[DFT-PBE] Sc4Ga3BN8 [#6]: a-axis length = 5.904 Å, cell parameter along the b axis = 3.375 Å, length of lattice vector c = 9.963 Å, density ρ = 4.282 g cm⁻³, mean nearest-neighbour distance = 1.902 Å, conventional-cell β = 90.25 degrees
[DFT-PBEsol] Mg3B2O6 [#58], +1.5% biaxial strain parallel to (010): a-axis length = 4.570 Å, cell parameter along the b axis = 5.333 Å, length of lattice vector c = 8.552 Å, density ρ = 3.036 g cm⁻³, mean nearest-neighbour distance = 1.578 Å, minimum first-shell distance around Mg = 2.065 Å [measured: Mg3B2O6 (Pnnm): a = 4.497, b = 5.398, c = 8.416 Å (diffraction, on the paper's own axes); unstrained Mg3B2O6 (kotoite, Pnnm): density 3.1 g/cm³ (natural mineral)]
[DFT-PBEsol] Cs2IBr [#225], +0.8% biaxial strain parallel to (001): E_strained − E_unstrained = 0.450 meV atom⁻¹, half-trace of the in-plane stress tensor (compression negative) = 0.236 GPa
[DFT (LDA)] YI3, two-dimensional structure, in the SbI3 lattice: effective mass of electrons = 0.71 m0
[PET-OMat-S (machine-learned potential)] In2Sb2S3Te3 [#8] (remark: without LO-TO splitting): maximum zone-center phonon frequency (no LO-TO splitting) = 251 cm⁻¹
[DFT-PBE] c-Si: shear modulus (VRH average) = 63.70 GPa, VRH-averaged elastic modulus E = 154.0 GPa, C11 = 153.5 GPa, C12 = 55.68 GPa, C44 = 76.02 GPa [measured: shear modulus 66.6 GPa (isotropic aggregate from single-crystal data), Young's modulus 165 GPa (bulk), C11 165.78 GPa (single crystal, 298 K), C12 63.9 GPa (diamond cubic, single crystal, 300 K, picosecond acoustics phonon imaging), C44 79.6 GPa (diamond, single crystal, pure)]
[DFT-r2SCAN] Cs2LiBiCl6 [#225]: calculated direct band gap = 4.390 eV
[DFT-PBE] YCrO4 [#88], -2% biaxial strain parallel to (001): lattice strain perpendicular to the (001) planes = 2.063 %
[DFT-PBE] HfTa3O8 [P4/mmm]: a-axis length = 3.568 Å, length of lattice vector c = 9.989 Å, density ρ = 11.09 g cm⁻³, mean nearest-neighbour distance = 2.159 Å
[DFT-PBE] ZrSnS2Se2, sheet, +2.4% biaxial strain in its plane: WF = 6.12 eV
[DFT-PBEsol] LaLuTaNbO8 [#3], biaxially strained by +2% in the (010) plane, cell otherwise fixed: hole effective mass (harmonic mean over directions) = 2.007 m0, E_strained − E_unstrained = 11.67 meV atom⁻¹, half-trace of the in-plane stress tensor (compression negative) = 7.520 GPa
[DFT-PBEsol] Li2CO3 [C2/m] (remark: without LO-TO splitting): maximum zone-center phonon frequency (no LO-TO splitting) = 1469 cm⁻¹ [measured: Li2CO3 (C2/c): highest zone-centre phonon 1468 cm⁻¹ (powder, ATR infrared spectroscopy)]
[PET-OMat-S (machine-learned potential)] Hf2Ti2NbN5 [#160]: minimum optical phonon frequency ω_min at the Γ point (imaginary modes negative) = 93.12 cm⁻¹
[DFT-r2SCAN] Ag2CuSn [#156], P = 2 GPa: average volume per atom = 17.8 Å^3/atom
[DFT-PBE] TiCrB [#189], in the TiCrP lattice: density of states N(E) averaged over approximately EF ± 0.2 eV = 0.794 states/eV per atom, spin polarisation near the Fermi level = 16.35 %, largest local spin magnetic moment μ_spin = 1.363 μB
[DFT-PBEsol] GeZrO3 [#221], in the SnZrO3 lattice: calculated bandgap = 1.33 eV
[DFT-PBEsol] YNbO4 [P21/c], -0.5% biaxial strain in the (100) plane: hole effective mass (harmonic mean over directions) = 3.836 m0, E_strained − E_unstrained = 0.755 meV atom⁻¹, half-trace of the in-plane stress tensor (compression negative) = -1.563 GPa
[GW (G0W0@LDA)] SnSiO4 [#65], -1% biaxial strain parallel to (010): calculated bandgap = 4.60 eV
[PBEsol+D3(BJ)] CdSiN2 [#187], in the ZnSiN2 lattice: density of states at the Fermi energy = 0.344 states/eV per atom
[DFT-PBEsol] MnFe3B4 [#6], biaxially strained by +2% in the (001) plane, cell otherwise fixed (remark: doubtful): E_strained − E_unstrained = 13.43 meV atom⁻¹
[MACE-MPA-0+D3(BJ) (machine-learned potential)] NbOI2 [#5], under uniaxial strain of -3% in the [001] direction, other dimensions fixed (remark: without LO-TO splitting): maximum zone-center phonon frequency (no LO-TO splitting) = 468 cm⁻¹ [measured: unstrained NbOI2 (C2): highest zone-centre phonon 612 cm⁻¹ (Raman)]
[DFT-PBEsol] SnFe3Ge2 [P-6m2], spins ferromagnetic: formation energy = -0.11 eV/atom
[MACE-MPA-0 (machine-learned potential)] SnO [F-43m] (remark: doubtful: it includes the strain energy of another functional's geometry): ΔE relative to Cmc21 = 378.2 meV atom⁻¹
[DFT-r2SCAN] CoFe [#141]: density of states N(E) averaged over approximately EF ± 0.2 eV = 0.915 states/eV per atom, mean Fermi velocity ⟨vF⟩ = 3.069 10⁵ m/s, spin polarisation near the Fermi level = -72.81 %, largest local spin magnetic moment μ_spin = 2.763 μB [measured: CoFe (CuZn type, Pm-3m): ordered moment 3 μB (for Fe, ordered state)]
[DFT-PBE] Co2Pt2PdNi [C2/m], +0.5% biaxial strain in the (001) plane: longest center-to-vertex distance in the Pt coordination polyhedron = 2.703 Å, lattice strain perpendicular to the (001) planes = -0.455 %
[vdW-DF-cx] SbFeO3 [#99]: largest local spin magnetic moment μ_spin = 3.707 μB
[DFT-r2SCAN] alpha-PbF2 [#62], +1% biaxial strain parallel to (010): effective mass of electrons = 0.84 m0
[CHGNet 0.3.0 (machine-learned potential)] Be4CuAl [#216], biaxially strained by -4.5% in the (110) plane, cell otherwise fixed: E_strained − E_unstrained = 32.37 meV atom⁻¹, half-trace of the in-plane stress tensor (compression negative) = -12.84 GPa
[DFT-PBEsol] NaYGe2O6 [P4/mmm], at 8 GPa (remark: doubtful): hole effective mass (harmonic mean over directions) = 1.953 m0
[DFT-PBEsol] cubic BaTiO3 [#221], -1.6% biaxial strain parallel to (001) (remark: doubtful): hole effective mass (harmonic mean over directions) = 1.144 m0
[DFT (LDA)] AlB3As4 [#44]: average volume per atom = 19.0 Å^3/atom
[HSE06@PBE] B6N5As [R32], at 4.5 GPa: calculated direct band gap = 2.465 eV